{"formula": "ordered Ba0.5Sr0.25Ca0.25Se0.75S0.25", "sg": "Pm, monoclinic", "xc": "r²SCAN", "volume [Å³/atom]": 31.6}
{"formula": "NiCu3RuCoW2", "sg": "C2/m, monoclinic", "xc": "GGA-PBEsol", "volume [Å³/atom]": 12.5}
{"formula": "CuCo4Sc5", "sg": "P4/mmm, tetragonal", "xc": "PET-OMat-S (machine-learned potential)", "volume [Å³/atom]": 15.6}
{"formula": "rock-salt NpS", "xc": "r²SCAN", "volume [Å³/atom]": 21.7}
{"formula": "InCu8", "sg": "I4/mmm, tetragonal", "xc": "r²SCAN+D3(BJ)", "volume [Å³/atom]": 12.2}
{"formula": "ordered LaPt4CuAl1.5Ga0.5", "sg": "Pm, monoclinic", "xc": "PET-OMat-S (machine-learned potential)", "volume [Å³/atom]": 17.7}
{"formula": "ZnIrLaCa", "sg": "C2, monoclinic", "xc": "HSE", "volume [Å³/atom]": 25.0}
{"formula": "AlPrO3", "sg": "Pm-3m, cubic", "xc": "SevenNet-l3i5 (machine-learned potential)", "volume [Å³/atom]": 10.9, "experiment": "AlPrO3 (R-3c): volume 10.78 Å³/atom (diffraction)"}
{"formula": "SnGaIrCa", "sg": "Cmc21, orthorhombic", "xc": "r²SCAN", "volume [Å³/atom]": 20.6}
{"formula": "InRh2Ca", "sg": "R-3m, rhombohedral", "xc": "r²SCAN", "volume [Å³/atom]": 22.6}
{"formula": "GaSc2YC", "sg": "P4/mmm, tetragonal", "xc": "r²SCAN", "volume [Å³/atom]": 19.5}
{"formula": "Ga2InTe3", "sg": "Cm, monoclinic", "xc": "r²SCAN+rVV10", "volume [Å³/atom]": 32.2}
{"formula": "Bi2Mg6N", "sg": "Fm-3m, cubic", "xc": "r²SCAN-L", "volume [Å³/atom]": 20.1}
{"formula": "Ba2Pb2Hf3ZrO12", "sg": "P-4m2", "xc": "HSE", "volume [Å³/atom]": 14.4}
{"formula": "PtTi2Ge2", "sg": "P4/mbm, tetragonal", "xc": "GGA-PBEsol", "volume [Å³/atom]": 15.4}
{"formula": "ordered Mg0.4Zn0.6S0.8Te0.2", "sg": "R3m, rhombohedral", "xc": "HSE", "volume [Å³/atom]": 22.8}
{"formula": "ZnCu6Ni", "sg": "P4/mmm, tetragonal", "xc": "MACE-MPA-0 (machine-learned potential)", "volume [Å³/atom]": 12.0}
{"formula": "AlIn2AsSb2", "sg": "I-4m2, tetragonal", "xc": "r²SCAN+rVV10", "volume [Å³/atom]": 30.5}
{"formula": "Ti2HfSe6", "sg": "P-31m, trigonal", "xc": "r²SCAN+rVV10", "volume [Å³/atom]": 23.1}
{"formula": "ZnRh2Y2", "sg": "C2/c, monoclinic", "xc": "r²SCAN", "volume [Å³/atom]": 19.9}
{"formula": "AlCu2Ba", "sg": "C2/m, monoclinic", "xc": "PET-OMat-S (machine-learned potential)", "volume [Å³/atom]": 23.1}
{"formula": "Sc6Te2Se", "sg": "C2/m, monoclinic", "xc": "r²SCAN", "volume [Å³/atom]": 22.9}
{"formula": "PtNiCo3Fe3", "sg": "C2/m, monoclinic", "xc": "HSE", "remark": "doubtful: it relaxed to a cell whose proportions differ from the given one's by over 8%", "volume [Å³/atom]": 12.7}
{"formula": "La2H4BrCl", "sg": "P2/m, monoclinic", "xc": "r²SCAN+D3(BJ)", "volume [Å³/atom]": 17.9}
{"formula": "Ga2CoFe4", "sg": "R-3m, rhombohedral", "xc": "GGA-PBEsol", "volume [Å³/atom]": 11.4}
{"formula": "Co3FeB4", "sg": "Cm, monoclinic", "xc": "r²SCAN", "remark": "doubtful", "volume [Å³/atom]": 7.7}
{"formula": "SiP", "sg": "R3m, rhombohedral", "xc": "rVV10", "volume [Å³/atom]": 20.9, "experiment": "SiP (Cmc21): volume 20.64 Å³/atom (293 K, diffraction)"}
{"formula": "Zn3AsPO8", "sg": "P1, triclinic", "xc": "r²SCAN", "volume [Å³/atom]": 11.6}
{"formula": "Bi3Ce2Li6As", "sg": "Cm, monoclinic", "xc": "GGA-PBEsol", "volume [Å³/atom]": 21.6}
{"formula": "Sn3AlCa4", "sg": "I4/mcm, tetragonal", "xc": "PET-OMat-S (machine-learned potential)", "volume [Å³/atom]": 28.1}
{"formula": "PdTi5", "sg": "Cmmm, orthorhombic", "xc": "PET-OMAD-S (machine-learned potential)", "volume [Å³/atom]": 16.0}
{"formula": "RhCuTi3Zr3Hf4", "sg": "R3m, rhombohedral", "xc": "PET-OMAD-S (machine-learned potential)", "volume [Å³/atom]": 19.0}